First-principles data

1. ordered Hf1.5Zr6.5WP9 (space group C2), near configuration: vdW-DF3-opt2 density of states within about 0.4 eV of the Fermi energy 0.520 states/eV per atom
2. Al7Cu5Zr (space group C2), neutral Al_Cu defect (next to 6 Al and 4 Cu), 26 atoms per supercell: rMS-RPBEl density of states within about 0.4 eV of the Fermi energy 0.274 states/eV per atom
3. Ga2ZnY (space group P4/mmm), La_Y defect, on 1 of 8 sublattice sites: SevenNet-0 (machine-learned potential) energy of substitution 0.04 eV
4. FeAs4 (space group C2/m), (1 1 0) surface plane, 10.5 Å thin film: DFT-LDA (remark: doubtful: it includes the strain energy of another functional's geometry) surface energy σ 1.50 J m⁻²
5. Zr6N2O (space group Pnnm), (0 0 1) surface plane, 4.9 Å thin film: DFT-LDA (remark: doubtful: it includes the strain energy of another functional's geometry) surface energy σ 2.39 J m⁻²
6. delafossite ScCuO2 (space group R-3m), As substituting for O, 7.14% As: r2SCAN meta-GGA calculated widest band gap in the vicinity of the Fermi level 1.509 eV, calculated gap between the highest occupied and lowest unoccupied levels 0.029 eV; vs expt.: undoped ScCuO2 (3-layer polytype, R-3m): optical gap 3.88 eV (powder, UV-vis absorption spectra)
7. SnSi8C (space group R3m), (11-20) surface, 7.5 Å film: PET-MAD-S 1.6 (machine-learned potential) surface energy σ 0.93 J m⁻²
8. ZnPbS2 (space group P3m1), neutral Vac_Pb defect (4-fold site), 32-atom supercell, referenced to the pure elements: DFT-LDA (remark: doubtful: it includes the strain energy of another functional's geometry) ΔEf 2.24 eV
9. VNi2Zn (space group P4/mmm): DFT-LDA density of states within about 0.2 eV of the Fermi energy 0.669 states/eV per atom, Fermi velocity averaged over the Fermi surface 3.789 10⁵ m/s
10. AlAu2Pd3 (space group Cmmm), (0 1 0) surface plane, 18.6 Å thin film: DFT-LDA density of states within about 0.2 eV of the Fermi energy 0.299 states/eV per atom
11. Al3Ag4 (space group R3m): r2SCAN meta-GGA average volume per atom 16.6 Å³/atom
12. FeCo4Al3 (space group P4/mmm), (110) surface, 4.0 Å film: r2SCAN meta-GGA density of states within about 0.2 eV of the Fermi energy 0.588 states/eV per atom, spin polarization P close to the Fermi level -43.31 %, largest local magnetic moment (spin contribution) 3.076 μ_B